orthorhombic YAlO3 | optB88-vdW | calculated minimum direct band gap: 5.716 eV
cubic PbHfO3 | SCAN | conduction-band effective mass: 0.28 mₑ
C15 HfV2 (Fd-3m) | PBEsol | atomic volume: 15.8 Å³ per atom [experimental value: volume = 16.97 Å³/atom (diffraction)]
cubic ZrO2 (Fm-3m) | PBEsol (remark: without LO-TO splitting) | highest Γ-point phonon frequency: 566 cm⁻¹ [experimental value: ZrO2 (monoclinic, P21/c): highest zone-centre phonon = 757 cm⁻¹ (highest Raman-active mode, Raman spectroscopy)]
bcc Ag | PW91 (remark: doubtful) | density of electronic states g(E) within roughly 0.2 eV on either side of the Fermi level: 0.287 states/eV per atom | E − E_fcc: 39.33 meV atom⁻¹
HfMoO5 (C2/m), -1.6% uniaxial strain along [100] | PBEsol (remark: without LO-TO splitting) | highest Γ-point phonon frequency: 964 cm⁻¹
L12 TiPd3 (Pm-3m) | PBEsol (remark: without LO-TO splitting) | highest Γ-point phonon frequency: 219 cm⁻¹
rhombohedral Li2TaNbO6 (R3), ε_[11-20] = -1.2%, uniaxial | PET-OMat-S+D3(BJ) (machine-learned potential) | strain energy: 0.909 meV atom⁻¹ | axial stress under uniaxial loading (tensile positive): -2.257 GPa